Computed values

Measurements on unstrained SnO2 (P42/mnm) find a volume of 11.97 Å³/atom (diffraction). Within PBEsol, rutile tin(IV) oxide (-3% uniaxial strain along [001]) is found to have a volume per atom of 12.1 Å3/atom.

In the lab, In2Ge2O7 (C2/m) shows a volume of 12.73 Å³/atom (300 K, diffraction). Within BEEF-vdW, monoclinic indium digermanate is found to have a volume per atom of 13.6 Å3/atom.

When CuGaS2 (I-42d) is measured, the volume is 18.72 Å³/atom (diffraction). Within PBEsol, CuGaS2 (space group Cc) (remark: doubtful: it relaxed to a cell whose proportions differ from the given one's by over 8%) is found to have a volume per atom of 18.3 Å3/atom.

Within HSE06, Rb2Sc2F4BrCl3 (space group I4mm) is found to have a volume per atom of 24.0 Å3/atom.

Measurements on Nb3Au (Pm-3n) find a volume of 17.66 Å³/atom (diffraction). Nb3Au (space group Pm-3n) was studied in LDA, where its volume per atom equals 17.2 Å3/atom.

Within rVV10, ScBi3Se2Te4 (space group Pm) is found to have a volume per atom of 32.8 Å3/atom.

When BN (F-43m) is measured, the volume is 5.91 Å³/atom (diffraction). c-boron nitride was studied in PET-OMat-S (machine-learned potential), where its volume per atom equals 5.9 Å3/atom.

Rb2K2BeAsP (space group R3m) was studied in PET-OMat-S (machine-learned potential), where its volume per atom equals 36.3 Å3/atom.